Computed values

| crystal | space group | system | method | remark | result | experimental value |
|---|---|---|---|---|---|---|
| YAP (YAlO₃) | - | - | PBEsol | - | ΔE relative to Pm3̄m -131.5 meV/atom | - |
| cuprite (Cu₂O) | - | (001) biaxial strain, ε = +4.5% | PBEsol | - | calculated band gap 0.32 eV | unstrained Cu2O (cuprite, Pn-3m): band gap = 2.1 eV |
| Al₃GaO₆ | R3 | pressure: 4 GPa | PBEsol | - | volume change -1.621 % | - |
| rocksalt VC | - | - | LDA | - | N(E) within ~0.2 eV of E_F 0.547 states/eV per atom; average band velocity magnitude at E_F 4.780 10⁵ m/s | - |
| Co₂Ni₃Si₁₀ | R3̄m | +0.5% uniaxial deformation along [0001] | PBEsol | - | avg. transverse strain ε_T -0.116 % | - |
| PtFe | P4/mmm | lattice fixed to that of NiFe | CHGNet 0.3.0 (machine-learned potential) | without LO-TO splitting | highest-frequency Γ mode without LO–TO splitting 337 cm⁻¹ | - |
| Ca₄SiIBr₃ | P4̄3m | - | PBE0@PBE | - | calculated band gap 1.73 eV | - |
| IrWO5 | Amm2 | -2% uniaxial strain along [010] | PBE | - | calculated band gap 0.00 eV | - |
| PbTiBr₆ | R3 | - | PBE+D3(BJ) | - | orientationally averaged effective hole mass (harmonic average) 1.333 mₑ; Hill shear modulus 6.25 GPa; E_VRH 16.14 GPa; C11 23.89 GPa; C12 12.82 GPa | - |
| WSSe | - | sheet, +1% in-plane biaxial strain | PBE | doubtful | IP 5.06 eV | - |
| Al8C4S3O | R3m | +0.5% biaxial strain in the (0001) plane | PBEsol | doubtful | orientationally averaged effective hole mass (harmonic average) 0.469 mₑ | - |
| β-GaSe | P63/mmc | -2.25% biaxial strain in the (0001) plane, other dimensions held | r2SCAN0 | - | calculated band gap 2.80 eV | unstrained GaSe (P63/mmc): band gap = 2.01 eV (295 K, photoluminescence peak) |
| TiRuTe | F-43m | +4.5% biaxial strain in the (111) plane | rSCAN | - | V/N 19.8 Å³/atom | - |
| CaMg₄Sc | P6̄m2 | - | PBEsol | - | N(E) within ~0.4 eV of E_F 0.944 states/eV per atom | - |
| MgSiNSb | P3m1 | -1% uniaxial deformation along [0001] | GW (G0W0 from LDA) | - | calculated band gap 0.79 eV | - |
| W₂S₃Se | P3m1 | - | r2SCAN+D3(BJ) | - | calculated band gap 1.01 eV | - |
| TiH₂ | P4₂/mnm | - | PBEsol | - | N(E) within ~0.2 eV of E_F 0.307 states/eV per atom; intraband plasma frequency ω_p (isotropic average) 2.499 eV; bare in-plane plasma frequency ω_p,ab 2.628 eV; ρ_0λ averaged over transport directions 23.83 10⁻¹⁶ Ω m²; ρλ perpendicular to the c-axis 22.84 10⁻¹⁶ Ω m²; total energy relative to the CaF₂-type structure 240.5 meV/atom | - |
| NiPd | Pm3̄m | - | r2SCAN | - | N(E) within ~0.2 eV of E_F 0.951 states/eV per atom; average band velocity magnitude at E_F 3.997 10⁵ m/s; spin polarisation in the vicinity of the Fermi level -74.20 %; largest atomic spin magnetic moment 0.920 μB | - |
| NaCrSe₂ | R3̄m | +1.5% uniaxial deformation along [11̄00] | MACE-MPA-0 (machine-learned potential) | - | V/N 21.4 Å³/atom | unstrained NaCrSe2 (R-3m): volume = 20.34 Å³/atom (4 K, diffraction) |
| Y₆ScInN₈ | C2/m | - | PET-OMAD-S (machine-learned potential) | - | V/N 13.7 Å³/atom | - |
| TiSi | F4̄3m | - | PET-MAD-S 1.6 (machine-learned potential) | - | ΔH_f 0.68 eV per atom | TiSi (Pnma): formation enthalpy = -39.2 kcal/mol (298 K) |
| Na₆Te₂O₈FCl | Fm3̄m | - | PBEsol | - | electron effective mass m* 0.57 mₑ | - |
| TaAs | P-6m2 | +3% biaxial strain in the (0001) plane, other dimensions held | PET-MAD-S 1.6 (machine-learned potential) | without LO-TO splitting | highest-frequency Γ mode without LO–TO splitting 234 cm⁻¹ | TaAs (I41md): highest zone-centre phonon = 261 cm⁻¹ (at room temperature, by polarised Raman scattering, on a single crystal) |
| C15 CaAl₂ | Fd3̄m | pressure: 1 GPa | PBEsol | - | unit cell dimension a 7.906 angstrom; theoretical density 2.528 g/cm^3; average nearest-neighbor distance 2.956 angstrom; shortest Al–X distance (X in the first shell) 2.795 angstrom; longest Al–neighbour distance in the first coordination sphere 2.795 angstrom; volume change -1.615 % | CaAl2 (Fd-3m) at ambient pressure: density = 2.405 g/cm³ (X-ray density); CaAl2 (MgCu2 type, Fd-3m) at ambient pressure: a = 8.035 Å |
| GaAl5N3P3 | Cm | - | PBEsol | - | electron effective mass m* 0.26 mₑ | - |
| HfSe2 | - | sheet | LDA | - | calculated minimum direct band gap 1.295 eV | - |
| InAlP₂ | Pmn2₁ | - | HSE06 | - | calculated minimum direct band gap 2.270 eV | Al0.5In0.5P (alloy, F-43m): smallest direct gap = 2.69 eV (film, 5 K) |
| Pb₂ZrSnSe₆ | Cm | +0.75% shear deformation between [100] and [010] | PBE | - | orientationally averaged effective hole mass (harmonic average) 1.069 mₑ | - |
| layered hexagonal AlN | - | (101̄0) biaxial strain, ε = +0.75% | GW (G0W0 from PBE) | - | calculated band gap 4.64 eV | unstrained AlN (2H, P63mc): band gap = 6.2 eV (300 K) |
| Mg₂ZnCdO₄ | P4̄m2 | +1% uniaxial deformation along [110] | RPBE | - | V/N 13.7 Å³/atom | - |
| SnZrTaSe₆ | - | sheet | PBE | - | vacuum work function 5.48 eV | - |
| Ta₃BiN₄O₄ | Cm | - | LDA+U | doubtful | electron effective mass m* 2.09 mₑ | - |